Simulation summary

| compound | symmetry | case | method | calculated band gap [eV] | experiment |
|---|---|---|---|---|---|
| Ag4 Mg3 Pb1 Pt4 | Pmm2 | - | DFT-LDA | 0.00 | - |
| Ga8 N7 P1 | Fm-3m | - | GGA-PBE | 0.00 | - |
| WAs2 | C2/m | (110) surface, 6.2 Å film | GGA-PBE | 0.00 | - |
| iron diantimonide (FeSb₂) | - | (001) slab, ≈8 Å thick, Fe → Ni substitution at the outermost Fe sites | rVV10 | 0.00 | - |
| lonsdaleite silicon | - | - | GLLB-SC | 0.80 | band gap 1.2 eV (4-layer polytype, optical transmission) |
| Hf1 Si2 Te8 Ti1 | - | 2D sheet | r²SCAN | 0.83 | - |
| aluminum arsenide (AlAs) | - | - | GW (G0W0 from PBE) | 1.94 | band gap 2.17 eV (298 K) |
| Mg1 O4 Sn1 Zn1 | Pmc2₁ | - | HSE03 | 3.00 | - |
| Al1 Ga2 P3(100) slab | I-4m2 | 7.7-Å-thick slab | PBE+D3(BJ) | 1.26 | - |
| Ge2 Ir1 Ni1 Pd2(001) slab | P-4m2 | 19.1-Å-thick slab | r2SCAN+rVV10 | 0.00 | - |
| Al2 As1 Ga2 P3 | Amm2 | - | HSE03 | 1.87 | - |
| B3 Ba3 F3 Mg2 O9 Zn1 | R3 | - | r2SCAN0 | 6.65 | - |
| Al3Ni2 | - | (0001) film, about 10 Å thick | GGA-PBE | 0.00 | - |
| InGaP2 | Pmn21 | - | PBE0@PBE | 2.51 | InGaP2 (phase not stated): band gap 1.8 eV |
| Hf1 O5 Y2(001) slab | Cmcm | 10.9-Å-thick slab | GGA-PBEsol | 3.14 | - |
| MgSn2Br6 | P-31m | (10-10) surface, 6.1 Å film | vdW-DF-C09 | 2.29 | - |
| Al1 Ga2 In1 O6 | Cm | - | HSE06@PBE | 4.08 | - |
| Cd3InGaGeO8 | Cm | - | HSE06@PBE | 1.94 | - |
| Sb4 Se3 Te3 | Pm | - | PBE+D3(BJ) | 0.55 | Sb2Se1.5Te1.5 (alloy): optical gap 0.09 eV (optical properties) |
| Al2 Ga3 N6 Sc1(10-10) slab | P31m | 14.5-Å-thick slab | HSEsol | 3.58 | - |
| Al1 As2 In4 P3(11-20) slab | R3m | 6.2-Å-thick slab | r2SCAN+rVV10 | 0.78 | - |
| Sb2 Se1 Te2 | R3m | - | HSE | 0.60 | Sb2 Se1 Te2 (alloy, R-3m): band gap 0.38 eV (4.2 K, infrared transmission) |
| Ba1 Pb3 | R-3m | - | r²SCAN | 0.00 | band gap 0 eV (a metal, no gap) |
| Al2 P1 Sb1(11-20) slab | R3m | 12.4-Å-thick slab | PBE0@PBE | 1.83 | - |
| Cd1 Mg1 Te2 | P3m1 | - | HSE06@PBE | 1.95 | - |
| cadmium telluride (CdTe) | - | (10-10) slab, around 12 Å in thickness | DFT-LDA | 1.16 | - |
| NbSe2 | P63/mmc | - | r2SCAN+D3(BJ)-ATM | 0.00 | band gap 0 eV (a metal, no gap) |
| PbCl2-type barium fluoride(001) slab | - | 8.0-Å-thick slab | HSE03 | 7.38 | bulk BaF2 (cubic fluorite, Fm-3m): band gap 11.0 eV |
| HfZrTiN3 | Fmm2 | - | GGA-PBEsol | 0.00 | - |
| Ge1 O4 Ti1(001) slab | I4₁/a | 10.2-Å-thick slab | HSE | 4.14 | - |
| Cd1 Se3 Zn2(10-10) slab | P6₃mc | 7.1-Å-thick slab | GGA-PBE | 1.58 | - |
| Cd1 O2 Zn1 | - | (110) slab, t_film ≈ 9 Å, surface ∥ parent {100}_cubic, outermost Cd → Sr | HSE03 | 0.90 | - |